At the r²SCAN level, SrPdIn (P-6m2) shows a formation energy of -0.63 eV per atom.

At the LDA level, Y3InN (Pm-3m) shows a density of electronic states g(E) within roughly 0.4 eV on either side of the Fermi level of 0.368 states/eV per atom.

At the PBEsol0 level, Mg4CdZnO6 (Pm) shows a mean atomic volume of 15.0 Å3/atom.

At the GGA-PBEsol level, NbVBr6 (I4/mmm) shows a formation energy of -0.79 eV per atom.

According to HSE, Ga2S3 (gallium sesquisulfide) (Imm2) (under biaxial strain of +1% in the (001) plane, other dimensions fixed) has a calculated energy gap of 2.60 eV. In experiments on unstrained Ga2S3 (α), the band gap is 3.42 eV (77 K, transmission and reflectivity).

According to rMS-RPBEl, La2RuGe (Amm2) has a formation energy of -0.53 eV per atom.

At the GGA-PBEsol level, ordered CdS0.5Se0.5 (I4_1/amd) (at 2 GPa) (remark: without LO-TO splitting) shows a highest Γ-point phonon frequency of 252 cm-1.

According to r²SCAN, Ti3Ru (Cmcm) has an electron-phonon coupling parameter of 0.552 and a conduction-electron mean free path at 300 K of 3.694 nm.

At the GGA-PBEsol level, beta-gallia (+2% equibiaxial strain in (001)) shows a mean atomic volume of 10.9 Å3/atom. As measured, unstrained Ga2O3 (C2/m) has a volume of 10.44 Å³/atom (273 K, diffraction).

At the M06 level, InGaAl2P2Sb2 (P2) (+2.4% biaxial strain in the (001) plane) shows a calculated energy gap of 1.21 eV.

According to r²SCAN, BeCd2S2Se (Imm2) has a formation energy of -0.83 eV per atom.

According to HSE, Ga4AlAs3N2 (C2) (at 4 GPa) has a distance from Ga to its farthest first-shell neighbor of 2.002 angstrom and a ΔV/V of -3.418 %.

At the r2SCAN+D4 level, SO2 (P212121) shows a mean atomic volume of 17.3 Å3/atom. Experiment gives SO2 (Aea2) a volume of 18.45 Å³/atom (143 K, diffraction).

According to GGA-PBEsol, ordered MgHf0.5Zr0.5Pt2 (P4/mmm) (remark: without LO-TO splitting) has a highest Γ-point phonon frequency of 285 cm-1.

According to optB88-vdW, Zr2Ir2BiSb (P-4m2) has a CBM effective mass of 0.12 m_0.

According to GGA-PBEsol, ordered Al0.5In0.5GaS2Se (P1) (+1.6% axial strain in the [010] direction) (remark: without LO-TO splitting) has a highest Γ-point phonon frequency of 424 cm-1.

At the PBEsol+D3(BJ) level, PbCl4 (I-42m) (at 3 GPa) shows a mean atomic volume of 24.5 Å3/atom. In experiments on PbCl4 (C2/c) at ambient pressure, the volume is 30.40 Å³/atom (150 K, diffraction).

At the r²SCAN level, BiRhCl6 (C2) (remark: doubtful: it includes the strain energy of another functional's geometry) shows a formation energy of -0.97 eV per atom.

At the PBE0 level, Al4NP3 (Cm) shows a mean atomic volume of 17.4 Å3/atom.

According to SevenNet-0 (machine-learned potential), MgPtH4 (Immm) (remark: doubtful: it relaxed to a cell whose proportions differ from the given one's by over 8%) has a formation energy of -0.28 eV per atom.

According to HSE06+D3(BJ), PtS2Cl6 (P-1) (at 6 GPa) has a mean atomic volume of 20.1 Å3/atom.

At the HSE level, CoMn2Ni (P4/mmm) (lattice parameters set to CoPt2Ni values) shows a lowest optical-branch frequency at the BZ center (negative for an imaginary mode) of 167.8 cm-1.

According to r²SCAN, chalcopyrite ZnGeSb2 (I-42d) (under biaxial strain of +3% in the (001) plane, other dimensions fixed) has an E_strain of 17.50 meV per atom and a mean in-plane stress σ∥ (positive = tensile) of 3.076 GPa.

According to SevenNet-l3i5 (machine-learned potential), Ta3W2Cu (P4/mmm) has an elastic modulus C44 of 69.28 GPa, a νH of 0.385, a longitudinal wave speed cL in a polycrystal of 4.236 km/s, a transverse elastic wave velocity in the polycrystal of 1.829 km/s and a ΘD (elastic) of 242.0 K.

According to HSE, Ca6Si2SO (C2/m) has a calculated density of 2.350 g/cm^3, an average nearest-neighbour interatomic distance of 2.545 angstrom, an a of 12.06 angstrom, a b of 6.926 angstrom, a c of 7.040 angstrom and a conventional unit-cell parameter β of 124.1 deg.

According to GGA-PBEsol, YAlCO (P6_3mc) has an elastic modulus C13 of 105.5 GPa, an elastic modulus C33 of 273.4 GPa, an elastic modulus C44 of 108.0 GPa, a νH of 0.236, a longitudinal wave speed cL in a polycrystal of 8.139 km/s and a transverse elastic wave velocity in the polycrystal of 4.781 km/s.

According to GGA-PBEsol, KNaLiVSe4 (I-4) has a compression modulus of 22 GPa.

According to HSE, Ba3Ti2O7 (Fmm2) (at 5 GPa) has a calculated energy gap of 3.41 eV.

At the B3LYP+SOC level, ordered MgAsS2Br0.5Cl0.5 (Cm) shows a mean atomic volume of 25.6 Å3/atom.

At the r2SCAN+D3(BJ)-ATM level, Se4O9 (R-3) (-1% equibiaxial strain in (0001)) shows an E_strain of 0.766 meV per atom and a mean in-plane stress σ∥ (positive = tensile) of -0.964 GPa.

According to LDA, Sc3C2 (P-3m1) has a density of electronic states g(E) within roughly 0.2 eV on either side of the Fermi level of 0.527 states/eV per atom.

According to r2SCAN+SOC, CaTi2Pt2 (I4/mmm) has a mean atomic volume of 20.0 Å3/atom.